Calculated properties

Calculations on Pt2CoNi (C2/m) with PBEsol yield a calculated E_gap of 0.00 eV. Calculations on ScIn2Al (P4/mmm) with optB88-vdW yield a ΔHf of -0.30 eV atom⁻¹. With r²SCAN, we obtain for CsRbAuF6 (Cm) (+3% (010) biaxial strain, out-of-plane dimension fixed) (remark: without LO-TO splitting) a highest phonon wavenumber at q = 0 (without LO–TO splitting) of 571 cm^-1. Calculations on Zr2PtS6 (P-3m1) (+1% uniaxial strain along [1-100]) with r2SCAN+D3(BJ) yield a volume per atom of 21.4 A^3/atom. Calculations on wurtzite boron phosphide (-3% (0001) biaxial strain) with LDA yield a strain energy per atom of 33.96 meV per atom and a direction-averaged in-plane stress σip (positive for tension) of -16.63 GPa. As measured, VPt (P4/mmm) has a volume of 14.08 Å³/atom (diffraction). With LDA, we obtain for L10 VPt a volume per atom of 13.5 A^3/atom. Calculations on In5N3P2 (R-3m) with r²SCAN yield a lattice parameter a of 3.496 angstrom, a unit cell dimension c of 44.37 angstrom, a ρ_calc of 7.191 g/cm3 and an avg. NN distance rNN of 2.474 angstrom. Calculations on Mo6IrPt (P4/mmm) with PBEsol yield a lowest optical-branch frequency at the BZ center (negative for an imaginary mode) of 103.2 cm^-1, a phonon-limited in-plane resistivity ρab at 300 K of 16.62 μΩ cm, a phonon-limited resistivity along the c axis at 300 K of 19.94 μΩ cm, an electron-phonon coupling constant λ of 1.001 and a mean free path le of conduction electrons at 300 K of 3.517 nm. Calculations on Hf3Te2 (I4/mmm) (-0.75% (001) biaxial strain) with HSE06+D3(BJ) yield a volume per atom of 22.6 A^3/atom. Calculations on Hg2Cd2Se3Te (Pm) with SevenNet-l3i5 (machine-learned potential) yield a compression modulus of 39 GPa. Calculations on Ag2CdI4 (silver cadmium iodide) (P-42m) with optB88-vdW (remark: without LO-TO splitting) yield a highest phonon wavenumber at q = 0 (without LO–TO splitting) of 137 cm^-1. Calculations on anatase (titanium dioxide) (+1.5% [110] uniaxial strain) with PBEsol yield a strain energy per atom of 1.330 meV per atom and a σ_uniaxial (tensile > 0) of 2.566 GPa.